Calculated properties

## RuO2 (Pa-3, no. 205)
GFN1-xTB (tight binding) results
volume: 10 Å³ per atom
experiment: RuO2 (P42/mnm): volume = 10.45 Å³/atom (diffraction)

## HfZrO4 (Pmmn, no. 59), ε_biax = +1.6% in the (001) plane
PET-OMat-S (machine-learned potential) results
volume: 12 Å³ per atom

## Pt4S3Se3Te2 (Pm)
DFT (PBEsol) results
volume: 21 Å³ per atom

## Ge2CO2 (I-4m2)
revPBE+D3(BJ) results
volume: 12 Å³ per atom

## MgPb2S2Se (Immm)
PET-MAD-S 1.6 (machine-learned potential) results
volume: 25 Å³ per atom

## CaCuP (P63/mmc, no. 194)
DFT (r2SCAN) results
volume: 18 Å³ per atom

## IrPtCoAl3 (P4mm, no. 99), uniaxial strain ∥ [100]: +0.8%
PET-OMat-S (machine-learned potential) results
volume: 13 Å³ per atom

## MnFeNi2 (Pmmm)
DFT (PBEsol) results
volume: 11 Å³ per atom

## orthorhombic tridymite (SiO2) (C2221, no. 20)
MACE-MPA-0 (machine-learned potential) results
volume: 16 Å³ per atom
experiment: volume = 15.08 Å³/atom (diffraction)

## PtCoO2 delafossite
PET-MAD-S 1.6 (machine-learned potential) results
volume: 10 Å³ per atom

## Mo2S3Se (P3m1, no. 156), uniaxial strain ∥ [1-100]: +2.4%
PET-MAD-S 1.6+D3(BJ) (machine-learned potential) results
volume: 19 Å³ per atom

## ZrTaC2 (P4/mmm)
DFT (PBE) results
volume: 12 Å³ per atom

## CoCuGa2 (Pmn21, no. 31)
DFT (PBE) results
volume: 13 Å³ per atom

## Cu2ZnSnSe4 (Pmm2, no. 25)
DFT (r2SCAN) results
volume: 23 Å³ per atom
experiment: Cu2ZnSnSe4 (I-42m): volume = 22.93 Å³/atom (diffraction)

## Y6ScInN8 (C2/m, no. 12)
PET-MAD-S 1.6 (machine-learned potential) results
volume: 14 Å³ per atom

## ZnAl2SiO6 (P-3m1, no. 164), at p = 3 GPa
MACE-MPA-0+D3(BJ) (machine-learned potential) results
volume: 10 Å³ per atom

## bcc In
RPBE results
volume: 29 Å³ per atom
experiment: In (I4/mmm): volume = 26.02 Å³/atom (diffraction)

## WMo3S8 (P-6m2, no. 187), ε_biax = -2% in the (0001) plane
PET-OMat-S+D3(BJ) (machine-learned potential) results
volume: 17 Å³ per atom

## WCrSi4 (Cmmm, no. 65), ε_biax = +1.6% in the (001) plane
DFT-LDA results
volume: 13 Å³ per atom

## CoZnO2 (P3m1, no. 156), ε_biax = +0.75% in the (0001) plane
PET-OMat-S (machine-learned potential) results
remark: not the ground state
volume: 12 Å³ per atom

## NbSe2 (P63/mmc, no. 194), at p = 2 GPa
r2SCAN+rVV10 results
volume: 21 Å³ per atom
experiment: NbSe2 (P63/mmc) at ambient pressure: volume = 21.44 Å³/atom (diffraction)

## TaSnS2 (P63/mmc, no. 194)
PET-MAD-S 1.6 (machine-learned potential) results
volume: 21 Å³ per atom
experiment: volume = 20.49 Å³/atom (diffraction)

## IrCu2 (P-3m1, no. 164)
DFT (PBEsol) results
volume: 13 Å³ per atom

## IrPtNiAl3 (P4mm, no. 99)
PET-OMat-S (machine-learned potential) results
volume: 14 Å³ per atom

## Al3BP2As2 (Pmm2, no. 25)
DFT (r2SCAN) results
volume: 19 Å³ per atom

## HfZrN2 (P4/mmm, no. 123), ε_biax = -3% in the (001) plane
BLYP results
volume: 12 Å³ per atom

## In4Te2SeS (P3m1), -1.5% biaxial strain in the (0001) plane
PET-MAD-S 1.6+D3(BJ) (machine-learned potential) results
volume: 31 Å³ per atom

## TiW2NbSi4 (Pmm2)
WC results
volume: 15 Å³ per atom

## Ru4RhCo3 (Pmm2), -2% biaxial strain in the (001) plane
DFT (PBEsol) results
volume: 12 Å³ per atom

## LaYAl2O6 (R32), +2% biaxial strain in the (0001) plane
DFT (PBE) results
volume: 11 Å³ per atom

## ZnBiF6 (R-3, no. 148), uniaxial strain ∥ [0001]: -1.2%
PET-MAD-S 1.6 (machine-learned potential) results
remark: doubtful: it relaxed to a cell whose proportions differ from the given one's by over 8%
volume: 15 Å³ per atom

## TiS2 (P-3m1, no. 164), ε_biax = -3% in the (0001) plane
DFT-LDA results
volume: 16 Å³ per atom
experiment: unstrained TiS2 (P-3m1): volume = 18.96 Å³/atom (diffraction)